At the DFT-LDA level, Si₅Ge₇ (P3) shows a K_0 of 84 GPa.
According to PET-OMat-S (machine-learned potential), NbCrC₂ (P6̄m2) has a K_0 of 288 GPa.
According to MACE-MPA-0 (machine-learned potential), ordered PdIn₁.₂₅Ga₀.₇₅ (P4̄3m) has a K_0 of 71 GPa.
According to PET-MAD-S 1.6 (machine-learned potential), In₄CuAu₃ (P2/m) (remark: doubtful: it relaxed to a cell whose proportions differ from the given one's by over 8%) has a K_0 of 66 GPa.
According to PET-OMat-S (machine-learned potential), IrWO₄ (Cmmm) (remark: doubtful: it relaxed to a cell whose proportions differ from the given one's by over 8%) has a K_0 of 244 GPa.
According to PET-OMAD-S (machine-learned potential), TaMoN2 (P-6m2) has a K_0 of 331 GPa.
Experimentally, Co (Fm-3m) has a bulk modulus of 182 GPa (300 K). At the WC level, fcc Co shows a K_0 of 238 GPa.
At the PET-MAD-S 1.6 (machine-learned potential) level, GaB3P4 (Cm) shows a K_0 of 139 GPa.